Benchmark for KCuO (I4/mmm)

Lattice constant a: calculated: PBEsol 9.168 Å; r2SCAN 9.257 Å; HSE06 9.357 Å | expt.: 9.35 Å (diffraction)
Volume: calculated: PW91 20.46 Å³/atom; PBE 20.5 Å³/atom; LDA+U 18.25 Å³/atom; PBE+D3(BJ) 19.51 Å³/atom; PET-OMAD-S (machine-learned potential) 19.25 Å³/atom; MACE-MPA-0+D3(BJ) (machine-learned potential) 19.48 Å³/atom; r²SCAN+D3(BJ) 19.06 Å³/atom; SevenNet-l3i5 (machine-learned potential) 20.26 Å³/atom; r2SCAN 19.54 Å³/atom; HISS 19.79 Å³/atom; r²SCAN+U 19.54 Å³/atom; SOGGA 19.24 Å³/atom; PBEsol 19.26 Å³/atom; HSE06 20.08 Å³/atom | expt.: 19.82 Å³/atom (diffraction)
Lattice constant c: calculated: PBEsol 5.446 Å; HSE06 5.503 Å; r2SCAN 5.488 Å | expt.: 5.44 Å (diffraction)